HSE06 predicts that MgSr2BaSi2O8 [P-3m1] has a calculated direct band gap of 6.83 eV. r2SCAN+DMFT at 600 K with a fixed double counting predicts that AlMn2C [P63/mmc] has a DMFT magnetic-ion character of the band-edge states (lesser of the two edge values, 0 if there is no gap or a broad band defines it) of 0.00 %. r2SCAN predicts that Cu2Ca2Si [C2/c] has a magnetic moment per atom of 0.00 Bohr magnetons per atom. r2SCAN+rVV10 predicts that the (0 0 1) face of TeCl [C2/m] has an ionization energy of 6.85 eV. r2SCAN predicts that PtCu3 [Pm-3m] has a volume per atom of 12.5 A^3/atom. r2SCAN predicts that Ti5Si4 [Pnma] has a volume per atom of 15.1 A^3/atom. r2SCAN+rVV10 predicts that the (210) surface of orthorhombic MgSiN2 [Pna21] has a surface energy σ of 2.44 J m⁻². r2SCAN gives FeTaGe [Pnma] (no spin) a mass density of 12.30 g/cm³, a cohesion energy of 5.67 eV/atom and a N(E_F) of 0.726 per eV per atom. r2SCAN+rVV10 gives AgCdGaTe3 [Cc] a formation energy of -0.35 eV/atom. r2SCAN predicts that cubic GeV4S8 has a bulk modulus K of 64 GPa. Measurements on it find a bulk modulus of 105 GPa (give or take 4, at room temperature, by x-ray diffraction under pressure, on a powder). r2SCAN+rVV10 gives InGeTe3 [P-31m] a magnetic moment per atom of 0.00 Bohr magnetons per atom. r2SCAN predicts that scandium borate [Cmcm] has a magnetic moment per atom of 0.00 Bohr magnetons per atom.